First-principles data

We ran HISS on a (110)-oriented surface of AlInPd2 (space group P4/mmm) (4.3-Å-thick slab) and found that its calculated VBM–CBM gap is 0.00 eV.
We ran DFT-r2SCAN on a (110)-oriented surface of AsRuSe (space group P21/c) (8.2-Å-thick slab) and found that its calculated VBM–CBM gap is 0.26 eV.
We ran HISS on a (110)-oriented surface of Ba2CaO6Ru (space group Fm-3m) (8.8-Å-thick slab) (remark: not the ground state; doubtful: the run may have ended in a false, metastable or unconverged electronic or spin state) and found that its calculated VBM–CBM gap is 0.00 eV.
When a (11-20)-oriented surface of CaGa2Ru (space group R-3m) (6.3-Å-thick slab) is calculated with DFT-HSE06, the calculated VBM–CBM gap is 0.00 eV.
We ran DFT-HSE06 on a (001)-oriented surface of Lu2Pt (space group Pnma) (12.7-Å-thick slab) and found that its calculated VBM–CBM gap is 0.00 eV.
We ran DFT-HSE06 on Cl2Cs2I2Sn (space group I4/mmm) and found that its calculated VBM–CBM gap is 2.28 eV. As measured, it has an optical gap of 2.62 eV.
We ran TASK on SnSi3C2Ge2 (space group Fmm2) and found that its calculated VBM–CBM gap is 0.00 eV.
When a (001)-oriented surface of InPd8Sn2 (space group Immm) (6.1-Å-thick slab) is calculated with DFT-PBEsol, the calculated VBM–CBM gap is 0.00 eV.
When AuCu3-type UPb3 (space group Pm-3m) is calculated with HISS (remark: not the ground state), the calculated VBM–CBM gap is 0.00 eV. In experiments on UPb3 (Pm-3m), the band gap is 0 eV (a metal, no gap).
We ran DFT-HSE06 on a (11-20)-oriented surface of AgCo2Cu (space group R3m) (7.8-Å-thick slab) and found that its calculated VBM–CBM gap is 0.00 eV.
When a (110)-oriented surface of CoTi4Zr (space group P4/mmm) (6.3-Å-thick slab) is calculated with DFT-HSE06, the calculated VBM–CBM gap is 0.00 eV.
When a (111)-oriented surface of CHf2Ru6 (space group Fm-3m) (9.1-Å-thick slab) is calculated with DFT-HSE06, the calculated VBM–CBM gap is 0.00 eV.
We ran DFT-HSE06 on a (001)-oriented surface of CrO4U (space group P21/c) (8.0-Å-thick slab) (remark: doubtful) and found that its calculated VBM–CBM gap is 3.00 eV.
When a (11-20)-oriented surface of Al2AsIn2P3 (space group P3m1) (6.1-Å-thick slab) is calculated with DFT-HSE06, the calculated VBM–CBM gap is 1.85 eV.
We ran MGGAC on a (001)-oriented surface of BNbW (space group Cmcm) (6.3-Å-thick slab) and found that its calculated VBM–CBM gap is 0.00 eV.
We ran HSE03 on Cd3S2Se (space group C2/c) and found that its calculated VBM–CBM gap is 0.55 eV.
When Ag2GeHgTe4 (space group I-42m) is calculated with DFT-r2SCAN, the calculated VBM–CBM gap is 0.00 eV.
We ran vdW-DF-cx on Ca5Ir3O6S6 (space group P-62m) and found that its calculated VBM–CBM gap is 0.00 eV.
When a (11-20)-oriented surface of Co3Ir2Rh (space group P3m1) (3.9-Å-thick slab) is calculated with DFT-r2SCAN, the calculated VBM–CBM gap is 0.00 eV.
When a (110)-oriented surface of C4HfNZr4 (space group I4/mmm) (9.3-Å-thick slab) is calculated with HISS, the calculated VBM–CBM gap is 0.00 eV.
We ran DFT-r2SCAN on the (10-10) surface of BaLa2Se3 (space group P-3m1) (3.8 Å film) and found that its calculated VBM–CBM gap is 0.00 eV.
When BaAu2GeTe4 (space group I222) is calculated with DFT-PBEsol (remark: doubtful: it relaxed to a cell whose proportions differ from the given one's by over 8%), the calculated VBM–CBM gap is 0.00 eV.
We ran DFT-PBEsol on a (110)-oriented surface of CoMo2Ti3 (space group P4/mmm) (8.7-Å-thick slab) and found that its calculated VBM–CBM gap is 0.00 eV.
We ran HSEsol on a (11-20)-oriented surface of AuLa2Si2Zn (space group P-6m2) (10.6-Å-thick slab) and found that its calculated VBM–CBM gap is 0.00 eV.